DFT results

Ag1 Ge1 Sc1 (P-6m2, no. 187)
functional: DFT-PBEsol
bulk elastic modulus: 99 GPa

Bi1 Sc7 Se2 Te2 (P1, no. 1), far pair
functional: DFT-PBEsol
remark: doubtful: the cells may differ in a second way, such as a distortion that only some of them made, so their differences needn't come from the stated change
pair interaction energy E_int (negative values indicate attraction): -2.032 eV

ordered Hf0.8Zr0.2S1.6Te0.4, Cl incorporated on the S sublattice (Cl_S) (site 2 of 4) in a sheet, 1 in 24
functional: DFT-r2SCAN
substitutional energy: -0.11 eV

ordered CaMg0.5Zn1.5 (P63/mmc, no. 194), neutral Zn-on-Ca antisite defect (Zn_Ca), 36-atom cell, from the pure elements
functional: DFT-HSE06
remark: doubtful: it includes the strain energy of another functional's geometry
E_form: 0.64 eV

Pt1 S3 Te1 Ti1 (P3m1, no. 156), As incorporated on the S sublattice (As_S) (site 3 of 3), 8.33% As
functional: vdW-DF3-opt2
electronic density of states near the Fermi level (within about 0.4 eV): 0.496 states/eV per atom

Ru2GeSn (P4/mmm), (110) surface, 4.4 Å film
functional: v2-sregTM
E_vac − EF: 4.69 eV

ordered W0.5Mo0.5S2 (P-6m2, no. 187), neutral S-on-W antisite defect (S_W), 24-atom cell, from the pure elements
functional: DFT (LDA)
remark: doubtful: it includes the strain energy of another functional's geometry
E_form: 5.49 eV

Cr1 Os5 V6 (Immm, no. 71)
functional: DFT-HSE06
calculated band gap: 0.00 eV

diamond-cubic Ge, Mo substitutional (Mo_Ge), 1 in 54
functional: DFT-HSE06
remark: doubtful: the step to a band edge, which was taken from another method's bands, may not hold here
calculated maximum gap around the Fermi energy: 0.881 eV
calculated occupied-unoccupied gap: 0.881 eV

Cd1 Pb1 S2 (P1, no. 1), neutral S-on-Pb antisite defect (S_Pb) (site 3 of 3), 24-atom cell
functional: DFT-HSE06
calculated maximum gap around the Fermi energy: 1.571 eV
calculated occupied-unoccupied gap: 1.571 eV

Ca1 I6 Sr2, neutral Sr-site vacancy (V_Sr) in a sheet, 45-atom cell
functional: DFT-r2SCAN
E_vac − E_CBM: 6.45 eV

Cd1 Se2 Te1 Zn2(11-20) surface (P3m1, no. 156), 4.2 Å film
functional: HISS+SOC
valence band maximum below the vacuum level: 6.47 eV

ordered Cd0.2Hg0.2Zn0.6Se (Cm, no. 8)
functional: r²SCAN50
median of the energy distribution of optical transitions: 8.559 eV

Ca5 Ir3 O12 (P-62m, no. 189), Cd incorporated on the Ca sublattice (Cd_Ca) (6-fold site), 1 in 10
functional: vdW-DF2
electronic density of states near the Fermi level (within about 0.4 eV): 0.599 states/eV per atom

Cr1 F5 (Pbcm, no. 57), Ta incorporated on the Cr sublattice (Ta_Cr), 1 in 4
functional: optB88-vdW
calculated maximum gap around the Fermi energy: 1.526 eV
calculated occupied-unoccupied gap: 0.016 eV

Au1 Y3 Zn2 (P4/mmm, no. 123)
functional: DFT-r2SCAN
volume: 22.7 Å³ per atom

Ag2 Ba4 N1(010) surface (P21/m, no. 11), 7.7 Å film
functional: DFT-HSE06
calculated band gap: 0.00 eV

ordered Mg0.5Zn0.5S0.5Se0.5 (Cm, no. 8), Cu incorporated on the Zn sublattice (Cu_Zn) (next to 1 S and 3 Se), 1 in 8
functional: SCAN+rVV10
remark: doubtful: it includes the strain energy of another functional's geometry
substitutional energy: 1.84 eV

RbInBr2 (C2/c)
functional: MACE-MPA-0 (machine-learned potential)
remark: doubtful: it relaxed to a cell whose proportions differ from the given one's by over 8%
Debye temperature from elastic constants: 105.4 K

roquesite (CuInS2), Li incorporated on the Cu sublattice (Li_Cu), 1 in 8
functional: DFT-HSE06
calculated maximum gap around the Fermi energy: 1.357 eV
calculated occupied-unoccupied gap: 1.357 eV
experiment: undoped CuInS2 (chalcopyrite, I-42d): band gap = 1.53 eV (single crystal, 300 K, spectroscopic ellipsometry)

Fe5Ga (Cmmm), (100) surface, 3.9 Å film
functional: DFT-r2SCAN
calculated band gap: 0.00 eV

Cr1 Rh1(110) surface (P4/mmm, no. 123), 11.1 Å film
functional: r²SCAN+rVV10
electronic density of states near the Fermi level (within about 0.2 eV): 1.041 states/eV per atom
spin polarization near the Fermi level: 61.66 %
maximum site-projected spin moment: 3.722 μ_B

TiCu8 (I4/mmm), Ag substituting for Cu (next to 10 Cu and 2 Ti), 1 in 24
functional: MACE-MPA-0 (machine-learned potential)
substitutional energy: 0.50 eV

BiSbSeTe2 (Cm)
functional: r²SCAN+D3(BJ)
unit cell dimension a: 22.13 Å
unit-cell parameter b: 4.254 Å
lattice constant c: 10.41 Å
mass per unit volume: 6.956 g/cm3
average distance from each atom to its closest neighbor: 2.965 Å
interaxial angle β in the conventional cell: 103.7 °